First-principles data

| compound | symmetry | case | functional | volume [Å³/atom] | experimental value |
|---|---|---|---|---|---|
| Mn3Fe3Co2 | P21/m | 2 + 2 superlattice | HSE06 hybrid DFT | 10 | - |
| KYbSe2 | P63/mmc | - | HSE06 hybrid DFT | 28 | KYbSe2 (R-3m): volume = 27.68 Å³/atom (293 K, diffraction) |
| Ge1 Pt1 Si1 Y1 | #12 | SL with (m, n) = (2, 2) | r2SCAN meta-GGA | 19 | - |
| Ba3 Ca3 S5 | #12 | SL with (m, n) = (2, 2) | PET-OMAD-S (machine-learned potential) | 29 | - |
| Au2 Cu1 La1 | #63 | - | HSE06 hybrid DFT | 22 | - |
| MnCo2Ge | Fm-3m | - | WC | 11 | - |
| Co2 Ge1 Nb2 Si1 | #26 | SL with (m, n) = (4, 4) | MACE-MPA-0 (machine-learned potential) | 14 | - |
| Cd2 Co1 Cu3 Mg2 | #99 | SL with (m, n) = (1, 1) | DFT-LDA | 14 | - |
| magnesium gallium selenide (MgGa2Se4) | #111 | - | HSE06 hybrid DFT | 25 | - |
| ε-tantalum nitride | #189 | - | DFT (PBEsol) | 11 | volume = 11.34 Å³/atom (diffraction) |
| Au1 Cu1 Hg1 La1 | #12 | SL with (m, n) = (2, 2) | HISS | 23 | - |
| Ir3 Mo1 | #194 | - | PET-OMat-S (machine-learned potential) | 15 | volume = 14.29 Å³/atom (diffraction) |
| Co1 Ga1 Mo1 Rh1 | #123 | SL with (m, n) = (2, 2) | PET-OMat-S (machine-learned potential) | 14 | - |
| C2 Nb1 V1 | #123 | SL with (m, n) = (1, 1) | HISS | 10 | - |
| Cr2TiSe4 | C2/m | - | r2SCAN meta-GGA | 20 | - |
| Rb2Al2BiAsH2 | Pm | 3 + 3 superlattice | PET-MAD-S 1.6+D3(BJ) (machine-learned potential) | 25 | - |
| Ca1 Ir2 O6 Sr1 | #38 | SL with (m, n) = (1, 1) | DFT (PBEsol) | 12 | - |
| In1 K1 Sb1 | #12 | - | DFT (PBEsol) | 35 | - |
| Ca1 Ge2 N2 Sr1 | #99 | SL with (m, n) = (1, 1) | DFT-LDA | 16 | - |
| IrSiP | Pmn21 | - | r2SCAN0 | 15 | - |
| Ta1 W3 | #71 | - | DFT (PBEsol) | 16 | - |
| rutile GeO2 | P42/mnm | - | DFT (PBEsol) | 9 | volume = 9.21 Å³/atom (diffraction) |
| Fe2 Mg1 Nb1 | #225 | - | DFT-LDA | 13 | - |
| CdHgTe2 | P3m1 | 3 + 3 superlattice | r2SCAN meta-GGA | 35 | - |
| Cu1 Ga1 Hg2 S2 Se2 | #42 | SL with (m, n) = (1, 1) | SevenNet-0 (machine-learned potential) | 25 | - |
| H1 Rb1 Te1 | #11 | - | TM | 33 | - |
| W2RhCo | P4/mmm | - | r2SCAN meta-GGA | 14 | - |
| NiAs-type AlAs | P63/mmc | - | OFR2 | 18 | AlAs (F-43m): volume = 22.67 Å³/atom (diffraction) |
| Hf4 N2 Ti1 Zr1 | #65 | SL with (m, n) = (1, 1) | HSE06 hybrid DFT | 17 | - |
| tetragonal zircon BiVO4 | I41/amd | - | SevenNet-0 (machine-learned potential) | 15 | volume = 14.63 Å³/atom (diffraction) |
| NaRhSe2 | R-3m | - | PET-OMat-S (machine-learned potential) | 21 | - |
| zvyagintsevite (Pd3Pb) | - | - | r2SCAN meta-GGA | 17 | volume = 16.16 Å³/atom (diffraction) |